First-principles data

With optB88-vdW, we obtain for Ta2Se (space group No. 129) a volume of 19 Å³/atom. Experiment gives Ta2Se (P4/nmm) a volume of 18.67 Å³/atom (diffraction). With r2SCAN, we obtain for NaAcPb2Se4 (space group No. 139) a volume of 30 Å³/atom. With r²SCAN50, we obtain for MgGa2Se4 (space group P-42m) a volume of 25 Å³/atom. With BEEF-vdW, we obtain for IrGa (space group Pnma) a volume of 16 Å³/atom. As measured, IrGa (Pm-3m) has a volume of 13.55 Å³/atom (diffraction).